Task: estimate the HSE result for Al1 Hf4 N4 in I4/m (same cell size and shape as ScHf₄N₄).
Answer: theoretical band gap 0.00 eV

Task: estimate the HSE result for Mg1 Te1 in R3m.
Answer: theoretical band gap 3.28 eV
Experimentally, Mg1 Te1 (phase not stated) has a band gap of 3.5 eV (approximate).

Task: estimate the HISS result for As1 In7 N2 P4 in R3m (-0.75% [112̄0] uniaxial strain).
Answer: theoretical band gap 0.00 eV

Q: What does optB88-vdW give for CdSnP₂ chalcopyrite (remark: doubtful: the gap is so narrow that the bands may be crossed or inverted)?
A: The theoretical band gap is 0.14 eV.
In the lab, it shows a band gap of 1.14 eV.

Task: estimate the DFT-LDA result for Ge3 Si2 Sn5 in R3m.
Answer: theoretical band gap 0.00 eV

Task: estimate the HSE result for K2NaLiSe2 in P-4m2.
Answer: theoretical band gap 3.26 eV

Q: What does DD-r²SCANH give for Al1 La2 Lu1 O6 in R3̄?
A: The theoretical band gap is 7.09 eV.

Q: What does BEEF-vdW give for Ge1 Hg1 In2 Sr1 in I4mm?
A: The theoretical band gap is 0.00 eV.

Q: What does HSE give for Ag2 B1 C2 in I4/mmm?
A: The theoretical band gap is 0.00 eV.

Task: estimate the OFR2 result for Bi1 Na1 S2 in R3̄m.
Answer: theoretical band gap 1.58 eV
As measured, Bi1 Na1 S2 (alloy, Fm-3m) has a band gap of 1.4 eV (nanostructure, optical absorption).

Task: estimate the vdW-DF-C09 result for beta-GaS in P6₃/mmc (+0.75% [0001] uniaxial strain).
Answer: theoretical band gap 1.50 eV
Experiment gives unstrained GaS (P63/mmc) a band gap of 2.5 eV.

Q: What does HSE give for Si7 Sn1 in P4̄3m?
A: The theoretical band gap is 0.72 eV.